{"formula": "LuSbTe", "sg": "P4/nmm, tetragonal", "xc": "r²SCAN+rVV10", "bulk elastic modulus [GPa]": 70}
{"formula": "Mg2TaPt3 intermetallic", "sg": "P4/mmm, tetragonal", "xc": "r2SCAN meta-GGA", "bulk elastic modulus [GPa]": 161}
{"formula": "calcium aluminum oxide (CaAl2O4)", "sg": "P-1, triclinic", "xc": "r2SCAN meta-GGA", "bulk elastic modulus [GPa]": 155}
{"formula": "tantalum niobium nitride (TaNbN)", "sg": "P31m, trigonal", "xc": "r2SCAN meta-GGA", "bulk elastic modulus [GPa]": 286}
{"formula": "GdMg2Au3", "sg": "P-3m1", "xc": "r2SCAN meta-GGA", "bulk elastic modulus [GPa]": 85}
{"formula": "ReNiIr intermetallic", "sg": "Ama2, orthorhombic", "xc": "r2SCAN meta-GGA", "bulk elastic modulus [GPa]": 347}
{"formula": "MgTi3CN3", "sg": "Pm-3m", "xc": "r2SCAN meta-GGA", "bulk elastic modulus [GPa]": 263}
{"formula": "lithium niobite (LiNbO2)", "xc": "r2SCAN meta-GGA", "bulk elastic modulus [GPa]": 167}
{"formula": "titanium gallium boride (Ti6Ga2B)", "sg": "P-62m, hexagonal", "xc": "r2SCAN meta-GGA", "bulk elastic modulus [GPa]": 140}
{"formula": "Mn3Ni2PdAs3", "sg": "Amm2", "xc": "r2SCAN meta-GGA", "bulk elastic modulus [GPa]": 120}
{"formula": "Ti2Fe3Al intermetallic", "sg": "P63/mmc, hexagonal", "xc": "r2SCAN meta-GGA", "bulk elastic modulus [GPa]": 141}
{"formula": "scheelite-type BaMoO4", "xc": "r2SCAN meta-GGA", "bulk elastic modulus [GPa]": 63, "experiment": "bulk modulus 56 GPa (scheelite, high-pressure synchrotron powder X-ray diffraction)"}
{"formula": "strontium calcium gold silicide (SrCaAu2Si2)", "sg": "P-3m1, trigonal", "xc": "r2SCAN meta-GGA", "bulk elastic modulus [GPa]": 71}
{"formula": "Au2In2Bi intermetallic", "sg": "P63/mmc, hexagonal", "xc": "r2SCAN meta-GGA", "bulk elastic modulus [GPa]": 76}
{"formula": "lithium gallium hydride (LiGaH4)", "sg": "C2221, orthorhombic", "xc": "r2SCAN meta-GGA", "bulk elastic modulus [GPa]": 6}
{"formula": "CrB-type ThRh", "xc": "r2SCAN meta-GGA", "bulk elastic modulus [GPa]": 119}
{"formula": "actinium aluminum silicide (AcAlSi2)", "sg": "P-3m1, trigonal", "xc": "r2SCAN meta-GGA", "bulk elastic modulus [GPa]": 73}
{"formula": "CaCu2 intermetallic", "sg": "P6/mmm, hexagonal", "xc": "r2SCAN meta-GGA", "bulk elastic modulus [GPa]": 59}
{"formula": "CrThO4(IO3)2", "sg": "P212121, orthorhombic", "xc": "r²SCAN+rVV10", "bulk elastic modulus [GPa]": 51}
{"formula": "Gd2Ru2In intermetallic", "sg": "Immm, orthorhombic", "xc": "r2SCAN meta-GGA", "bulk elastic modulus [GPa]": 103}
{"formula": "rhodium telluride (Rh3Te8)", "sg": "R-3, rhombohedral", "xc": "DFT (PBE)", "bulk elastic modulus [GPa]": 61}
{"formula": "LaAu2ZnGe", "sg": "I4mm", "xc": "r2SCAN meta-GGA", "bulk elastic modulus [GPa]": 99}
{"formula": "Cs2(N3)Br", "sg": "P4/mbm", "xc": "r²SCAN+rVV10", "bulk elastic modulus [GPa]": 19}
{"formula": "orthorhombic BaCu2Se2", "xc": "r²SCAN+rVV10", "bulk elastic modulus [GPa]": 67}